Simulation summary

Crystal, Space group, System, experimental value, Method, E_f [eV/atom]
cubic Cs2KAgCl6, Fm-3m, -, -, r2SCAN+rVV10, -1.59
cubic LiAgBe4, F-43m, -, -, r2SCAN meta-GGA, -0.04
Sc2RuCd, P4/mmm, -, -, r2SCAN meta-GGA, -0.54
triclinic NaSiO2(OH), P1, -, -, r2SCAN+rVV10, -2.32
tetragonal Ba2(O2)F2, I41md, -, -, r2SCAN meta-GGA, -2.99
Mg3TiO4, P2/c, no spin, -, r2SCAN meta-GGA, -2.75
trigonal Li2LaAs2, P-3m1, -, -, r2SCAN meta-GGA, -1.05
rhombohedral LiMnCrF6, R3, -, -, DFT (PBE), -2.62
cubic SrPtXe2F6, Fm-3m, -, -, r2SCAN meta-GGA, -1.96
trigonal GdAl2Si2, P-3m1, -, -, r2SCAN meta-GGA, -0.41
SmAcAl, Pnma, -, -, r2SCAN meta-GGA, -0.24
WTc3N3Cl9, Cm, -, -, r2SCAN+U+rVV10, -0.69
PrSF, P4/nmm, -, -, DFT (PBE), -2.98
trigonal HgB2O3F, P-3, -, -, r2SCAN+rVV10, -2.21
monoclinic MnAs2, P21/c, -, -, r2SCAN meta-GGA, -0.25
Na2S, P3m1, -, "Na2S (Fm-3m): formation enthalpy = -365 kJ/mol, or -1.26 eV/atom (298 K, thermochemical tables)", r2SCAN meta-GGA, -1.24